Computed values

| crystal | space group | system | functional | remark | result | observed |
|---|---|---|---|---|---|---|
| MgZn5Te6 | P3m1, no. 156 | (10-10) in-plane biaxial strain of +1.6% | PET-OMat-S (machine-learned potential) | - | cell volume per atom 31.0 Å^3/atom | - |
| cubic Laves phase LaIr2 | - | - | rMS-RPBEl | - | formation energy per atom -0.68 eV/atom | - |
| Cd4Se3Te | Pm, no. 6 | - | HSE06 | - | cell parameter a 7.214 Å; b lattice parameter 4.424 Å; c 7.651 Å; mass density 5.537 g/cm³; avg. NN distance rNN 2.680 Å; conventional unit cell angle β 90.02 degrees | - |
| CsLiMnTe2 | I-4m2, no. 119 | (001) in-plane biaxial strain of -0.8% | r²SCAN | not the ground state | cell volume per atom 32.8 Å^3/atom | - |
| In2Se5S | P1 | +2% uniaxial strain along [001] | r2SCAN+D3(BJ) | - | cell volume per atom 28.3 Å^3/atom | - |
| CrRu2Zn | Fm-3m, no. 225 | at p = 10 GPa | HSE06 | - | theoretical bandgap 0.00 eV | - |
| Ta4WRu3 | P4/mmm, no. 123 | - | GGA-PBEsol | without LO-TO splitting | highest Γ-point phonon frequency 203 cm^-1 | - |
| L12 TiPd3 | Pm-3m | -1.5% biaxial strain in the (111) plane | r²SCAN | doubtful: the average over energy may be far from the value at the Fermi level itself, and can even change the other way | density of states within about 0.2 eV of the Fermi energy 0.487 states/eV per atom | - |
| TiCu2 | Cmcm, no. 63 | - | r²SCAN | - | mass density 7.414 g/cm³; avg. NN distance rNN 2.561 Å; cell parameter a 7.916 Å; b lattice parameter 4.524 Å; c 4.377 Å; shortest Cu–X distance (X any atom) 2.560 Å | - |
| Sn3PbS3Se | Pmmm, no. 47 | - | r2SCAN+SOC | - | cell volume per atom 25.5 Å^3/atom | - |
| Tl2AsF5 | I4mm | - | r²SCAN | without LO-TO splitting | highest Γ-point phonon frequency 606 cm^-1 | - |
| MgCdZnS3 | P1, no. 1 | - | GW (G0W0 from PBE) | - | theoretical smallest direct gap 3.292 eV | - |
| CaSn2S3 | I4/mmm, no. 139 | - | AM05 | - | cell volume per atom 24.0 Å^3/atom | - |
| Hf2NbTiN4 | Pmm2, no. 25 | - | r²SCAN | - | density of states within about 0.2 eV of the Fermi energy 0.345 states/eV per atom | - |
| ZnCo3Ge2 | P6/mmm, no. 191 | - | GGA-PBEsol | - | cell volume per atom 13.4 Å^3/atom | - |
| Hf3ZrMo6Cr2 | R3m | - | HSE06 | - | theoretical bandgap 0.00 eV | - |
| SbTe2Se3 | Pm, no. 6 | - | GGA-PBEsol | - | cell volume per atom 26.9 Å^3/atom | - |
| RuPd | P-3m1, no. 164 | - | r2SCAN+rVV10 | - | formation energy per atom 0.05 eV/atom | - |
| lanthanum orthotantalate (LaTaO4) | C2/m, no. 12 | - | revPBE0 | - | theoretical bandgap 6.03 eV | - |
| ScMnFe2Co2 | Imm2, no. 44 | - | MACE-MPA-0 (machine-learned potential) | - | bulk modulus K 124 GPa | - |
| Hf2TiSiO8 | I-4m2, no. 119 | at p = 9 GPa | HSE06 | - | theoretical bandgap 5.67 eV | - |
| ScHfRhZn | P4mm, no. 99 | - | PET-OMAD-S (machine-learned potential) | - | elastic constant C44 55.60 GPa; Poisson's ratio (Voigt–Reuss–Hill average) 0.331; polycrystalline longitudinal sound velocity 4.191 km s⁻¹; polycrystalline shear wave velocity 2.109 km s⁻¹; Debye temperature from elastic constants 272.4 K | - |
| Mo2PtNi | Pmmm, no. 47 | - | r²SCAN | - | polycrystalline shear wave velocity 2.839 km s⁻¹; Debye temperature from elastic constants 391.7 K | - |
| Mg2NH | R-3m | - | GGA-PBEsol | - | lowest ω_opt(Γ) (< 0 if imaginary) 293.4 cm^-1 | - |
| Cd4Zn4S5Se3 | P3m1, no. 156 | - | SCAN+rVV10 | - | hole eff. mass (directional harmonic avg.) 0.405 m₀ | - |
| Na2AgBi | Cmcm, no. 63 | - | LDA | - | hole eff. mass (directional harmonic avg.) 0.315 m₀ | - |
| TaPSe | Immm | - | SevenNet-0 (machine-learned potential) | - | shear modulus (VRH average) 40.07 GPa; VRH-averaged elastic modulus E 109.2 GPa; Poisson's ratio (Voigt–Reuss–Hill average) 0.363; polycrystalline longitudinal sound velocity 4.556 km s⁻¹; polycrystalline shear wave velocity 2.114 km s⁻¹; Debye temperature from elastic constants 270.7 K | - |
| wurtzite GaP | P63mc | +0.5% biaxial strain in the (11-20) plane | PET-OMAD-S (machine-learned potential) | - | cell volume per atom 20.3 Å^3/atom | unstrained GaP (F-43m): volume = 20.24 Å³/atom (diffraction) |
| CdZn4O5 | R3m, no. 160 | (0001) in-plane biaxial strain of +3% | GGA-PBEsol | without LO-TO splitting | highest Γ-point phonon frequency 540 cm^-1 | - |
| Ba2HfPtO6 | Fm-3m, no. 225 | - | HSE06 | - | theoretical bandgap 3.41 eV | - |
| RuPdSi | F-43m, no. 216 | - | GGA-PBEsol | - | bulk resistivity at room temperature 9.1 micro-ohm cm | - |
| cubic Cs2NaAlF6 | - | (001) in-plane biaxial strain of +2% | r²SCAN | - | cell volume per atom 16.1 Å^3/atom | unstrained Cs2NaAlF6 (R-3m): volume = 16.46 Å³/atom (diffraction) |